DFT results

DFT (PBE) predicts that W<sub>2</sub>PbBaO<sub>8</sub> (I-4) (remark: doubtful: it includes the strain energy of another functional's geometry) has a formation energy of -2.3 eV per atom.
DFT (PBE) predicts that SnTiPb<sub>2</sub>O<sub>6</sub> (Fm-3m) has a lowest optical phonon at the zone centre (negative if imaginary) of -132.1 cm⁻¹ and a mean electronic relative permittivity of 7.093.
optB88-vdW gives InAuClBr (Amm2) (fixed AgInClBr cell) a mean Fermi velocity of 3.787 10⁵ m/s.
MACE-MPA-0 (machine-learned potential) predicts that Pb<sub>3</sub>Cd<sub>3</sub>S<sub>5</sub>Se (P3m1) (remark: without LO-TO splitting) has a highest zone-center phonon frequency of 272 cm⁻¹.
hybrid DFT (HSE06) predicts that HfZrWSe6 (P3m1) has a computed band gap of 0.0 eV.
DFT (PBE) gives Ga<sub>2</sub>InP<sub>3</sub> (I-4m2) a mean electron effective mass of 0.10 electron masses.
SevenNet-0 (machine-learned potential) gives CoZrN<sub>2</sub> (R-3m) (remark: not the ground state; doubtful: it relaxed to a cell whose proportions differ from the given one's by over 8%) an elastic constant C11 of 237.7 GPa, an elastic constant C12 of 309.3 GPa, an elastic constant C13 of 235.8 GPa, an elastic constant C33 of 262.9 GPa and an elastic constant C44 of 43.48 GPa.
DFT (PBEsol) predicts that ZnHgK<sub>2</sub>As<sub>2</sub> (P-6m2) (remark: without LO-TO splitting) has a highest zone-center phonon frequency of 194 cm⁻¹.
AM05 gives ZnCdMg<sub>2</sub>O<sub>4</sub> (P4mm) a computed band gap of 0.5 eV.
DFT (PBEsol) predicts that AlInSc<sub>2</sub>N<sub>4</sub> (P4/mmm) (under uniaxial strain of -1.5% in the [001] direction, other dimensions fixed) has an energy relative to the unstrained cell of 2.931 meV/atom and a uniaxial stress, positive in tension of -5.575 GPa.
DFT-LDA gives SnGaB<sub>2</sub> (R-3m) (under an applied pressure of 7.5 GPa) a density of states within about 0.2 eV of the Fermi level of 0.351 states/eV per atom and a mean Fermi velocity of 12.21 10⁵ m/s.
PBE0@PBE predicts that Ga<sub>5</sub>InN<sub>6</sub> (Cm) (+1% biaxial strain parallel to (001)) has a computed smallest direct gap of 3.034 eV.
DFT-LDA predicts that Ge3Si (P-6m2) (remark: without LO-TO splitting) has a highest zone-center phonon frequency of 402 cm⁻¹.
GFN1-xTB (tight binding) predicts that AlB<sub>3</sub>N<sub>3</sub>P (Pmm2) has a lowest optical phonon at the zone centre (negative if imaginary) of -243.3 cm⁻¹.
revTPSS predicts that CuInO (Cmme) has a density of states within about 0.4 eV of the Fermi level of 0.174 states/eV per atom.
DFT (PBE) gives BiAlCa<sub>4</sub> (P4mm) a volume of 33 Å³ per atom.
GLLB-SC predicts that Zn<sub>3</sub>Cd<sub>2</sub>Mg<sub>3</sub>Te<sub>8</sub> (Cmm2) has a hole mass (harmonic mean over directions) of 0.329 m_e.
DFT (r2SCAN) gives CoRu (Pm-3m) (on the lattice of CoFe) a density of states within about 0.2 eV of the Fermi level of 1.324 states/eV per atom, a mean Fermi velocity of 4.208 10⁵ m/s, a spin polarisation near the Fermi level of 15.80 % and a largest spin moment on one atom of 1.937 μB.
PBE+U predicts that V<sub>3</sub>NiNa<sub>2</sub>O<sub>10</sub> (Pm) has a formation energy of -2.1 eV per atom.
DFT (PBE) predicts that wurtzite AlSb (P6<sub>3</sub>mc) has a shear modulus (Hill average) of 28.18 GPa, a Young's modulus (Hill average) of 71.03 GPa, an elastic constant C11 of 90.78 GPa, an elastic constant C12 of 33.08 GPa and an elastic constant C13 of 23.10 GPa. Experiment gives AlSb (F-43m) a shear modulus of 31.9 GPa. Experiment gives AlSb (zincblende, F-43m) a Young's modulus of 79.4 GPa (isotropic polycrystal average).
DFT (PBE) predicts that Ge<sub>2</sub>InSbTe<sub>5</sub> (Cm) (+1.5% biaxial strain parallel to (100)) has a longest distance from Ge to its first shell of neighbours of 3.456 Å and a strain normal to the (100) plane of -0.440 %.
SCAN gives Pt<sub>2</sub>GeSi (Pmc2<sub>1</sub>) (remark: doubtful: it includes the strain energy of another functional's geometry) a formation energy of -0.7 eV per atom.
DFT (PBE) predicts that MnCs<sub>2</sub>S<sub>2</sub> (Ibam) (uniaxially strained by +1% along [001]) has a volume of 34 Å³ per atom. When unstrained MnCs2S2 (Ibam) is measured, the volume is 33.54 Å³/atom (diffraction).
DFT (PBEsol) gives GeSb<sub>2</sub>Te<sub>4</sub> (I-4m2) a density of 6.391 g/cm³, a mean distance to the nearest neighbour of 2.966 Å, a lattice constant a of 6.018 Å, a lattice constant c of 11.86 Å and a mean distance from the Te site to its first shell of neighbours of 3.005 Å. As measured, GeSb2Te4 (stable, layered, R-3m) has a density of 6.467 g/cm³ (calculated from lattice parameters).